Calculated properties

La2 O6 Pb1 Zr1 (space group R32, rhombohedral) / MACE-MPA-0 (machine-learned potential) / volume 17.3 Å³ per atom
rock-salt TaC (space group Fm-3m), +1.5% uniaxial strain along [111] / LDA / density of states at the Fermi level 0.326 states/eV per atom / mean Fermi velocity 9.373 10⁵ m/s
Cr2AlNbTe6 (space group R3) / PET-OMat-S (machine-learned potential) (remark: without LO-TO splitting) / highest zone-center phonon frequency 251 cm⁻¹
zinc-blende InSb (space group F-43m, cubic), uniaxial ε_[111] = +1%, ε⊥ = 0 / PET-MAD-S 1.6 (machine-learned potential) (remark: without LO-TO splitting) / highest zone-center phonon frequency 174 cm⁻¹ [observed: unstrained InSb (zinc blende, F-43m): highest zone-centre phonon = 180 cm⁻¹ (Raman spectroscopy)]